Task: estimate the hybrid DFT (HSE06) result for Ga₂AlP₂As (I4̄m2, no. 119) (-2.25% biaxial strain in the (001) plane).
Answer: calculated smallest direct gap 2.414 eV

Task: estimate the MACE-MPA-0 (machine-learned potential) result for NbAuAl (P6̄m2, no. 187).
Answer: lowest optical phonon at the zone centre (negative if imaginary) 86.82 cm⁻¹

Task: estimate the r2SCAN+D3(BJ) result for GaS (R3m) (+1.5% biaxial strain in the (0001) plane).
Answer: strain normal to the (0001) plane -0.735 %

Q: What does DFT (LDA) give for SnGe₅ (Imm2, no. 44)?
A: The density of states within about 0.2 eV of the Fermi level is 0.015 states/eV per atom.

Task: estimate the DFT (PBEsol) result for TiHfMoSi₆ (P2, no. 3).
Answer: calculated band gap 0.00 eV

Task: estimate the rVV10 result for ordered YOBr₀.₅I₀.₅ (P4mm, no. 99) (+4.5% shear strain between [110] and [001]) (remark: without LO-TO splitting).
Answer: top optical phonon 514 cm⁻¹

Q: What does hybrid DFT (HSE06) give for Pt₂PdB (Imma, no. 74)?
A: The density of states within about 0.4 eV of the Fermi level is 0.364 states/eV per atom.

Task: estimate the PET-OMat-S (machine-learned potential) result for WNi₂Pt₂ (C2/m, no. 12).
Answer: transverse speed of sound in a polycrystal 2.365 km/s and elastic Debye temperature 329.9 K

Q: What does rev-vdW-DF2 give for germyl chloride (Cmc2₁, no. 36) (at 3 GPa)?
A: The lowest optical phonon at the zone centre (negative if imaginary) is 61.07 cm⁻¹.

Task: estimate the SCAN result for ordered SnS₁.₅Se₀.₅ (Imm2, no. 44) (remark: doubtful: it includes the strain energy of another functional's geometry).
Answer: energy of formation -0.44 eV per atom

Task: estimate the DFT (PBEsol) result for KClF2 (R-3m) (remark: doubtful).
Answer: hole mass (harmonic mean over directions) 3.293 m_e

Task: estimate the DFT (PBEsol) result for LiHfIrGe (F-43m) (+4.5% shear strain between [001] and [110]).
Answer: static permittivity 27.1

Task: estimate the DFT (PBEsol) result for YMoN₃ (P2₁/m, no. 11).
Answer: bulk modulus 133 GPa

Q: What does GW (G₀W₀@PBE) give for Mg₂RuH₆ (Fm3̄m, no. 225)?
A: The calculated band gap is 4.29 eV.

Task: estimate the RS-DDH result for wurtzite magnesium selenide (+2% biaxial strain in the (0001) plane, other dimensions held).
Answer: calculated smallest direct gap 3.987 eV
Experiment gives unstrained MgSe (zinc blende, F-43m) a band gap of 4.05 eV (300 K).

Task: estimate the r2SCAN+rVV10 result for AlBN₂ (Pm, no. 6) (+3.6% biaxial strain in the (100) plane).
Answer: energy relative to the unstrained cell 20.22 meV/atom and mean in-plane stress, positive in tension 8.868 GPa

Task: estimate the mBEEF result for L10 PtPd.
Answer: density of states within about 0.4 eV of the Fermi level 1.095 states/eV per atom

Q: What does DFT (PBEsol) give for Al₂Se₂Te (I4₁md, no. 109)?
A: The elastic constant C33 is 40.05 GPa, the elastic constant C44 is 18.23 GPa, the Poisson's ratio (Hill average) is 0.216, the longitudinal speed of sound in a polycrystal is 3.380 km/s, the transverse speed of sound in a polycrystal is 2.033 km/s and the elastic Debye temperature is 220.6 K.

Q: What does SevenNet-0 (machine-learned potential) give for calcium ferrate(VI) (I4₁/a, no. 88)?
A: The lowest optical phonon at the zone centre (negative if imaginary) is 72.92 cm⁻¹.

Q: What does r2SCAN+D3(BJ) give for Mg₂PI (R3m, no. 160) (remark: doubtful: it includes the strain energy of another functional's geometry)?
A: The energy of formation is -0.94 eV per atom.

Task: estimate the GW (G₀W₀@HSE06) result for CsBiS₂ (R3m, no. 160).
Answer: calculated smallest direct gap 2.590 eV
Measurements on CsBiS2 (β, CsSbS2 type, P21/c) find a band gap of 1.43 eV.

Task: estimate the PBEsol+D3 result for RbPbTlBr₆ (P312, no. 149) (+0.75% biaxial strain in the (11-20) plane) (remark: doubtful: it relaxed to a cell whose proportions differ from the given one's by over 8%).
Answer: energy relative to the unstrained cell 0.034 meV/atom and mean in-plane stress, positive in tension 0.023 GPa

Task: estimate the DFT (PBEsol) result for ordered In₂Sb₀.₅P₀.₅Bi (I4̄, no. 82).
Answer: lowest optical phonon at the zone centre (negative if imaginary) 28.28 cm⁻¹

Q: What does HISS give for NaTbO₂ (I4₁/amd, no. 141) (-1% biaxial strain in the (001) plane)?
A: The volume is 13.7 Å³ per atom.

Task: estimate the WC result for magnesium telluride (F4̄3m, no. 216) (-3% biaxial strain in the (111) plane).
Answer: volume 32.2 Å³ per atom
In experiments on unstrained MgTe (P63mc), the volume is 33.00 Å³/atom (diffraction).

Q: What does DFT (r2SCAN) give for CdSnGe₂P₄ (I4̄, no. 82)?
A: The density of states within about 0.2 eV of the Fermi level is 0.291 states/eV per atom.

Q: What does M05 give for CdAlPSe (R3m, no. 160) (on the lattice of ZnAlPSe)?
A: The calculated band gap is 3.60 eV.

Q: What does DFT (LDA) give for Mg2BrI3 (Pm) (+3% uniaxial strain along [010], other dimensions held)?
A: The calculated smallest direct gap is 3.288 eV.

Task: estimate the DFT (r2SCAN) result for CuZn₂AlS₄ (I4̄2m, no. 121).
Answer: volume 19.0 Å³ per atom

Task: estimate the DFT (PBEsol) result for Pd8Si3Ge (I4mm).
Answer: density of states within about 0.4 eV of the Fermi level 0.190 states/eV per atom, shear modulus (Hill average) 55.34 GPa, Young's modulus (Hill average) 151.0 GPa, highest zone-centre vibration of the computed cell 428.4 cm⁻¹, energy of mixing from Pd2Si and Pd2Ge in the P4/nmm structure 2.434 meV/atom and Poisson's ratio (Hill average) 0.364

Q: What does SevenNet-0 (machine-learned potential) give for Cu₂CdGeS₃Se (Cm, no. 8) (remark: without LO-TO splitting)?
A: The top optical phonon is 321 cm⁻¹.

Q: What does rev-vdW-DF2 give for Ca₃GeS₄ (Pmm2, no. 25)?
A: The volume is 22.4 Å³ per atom.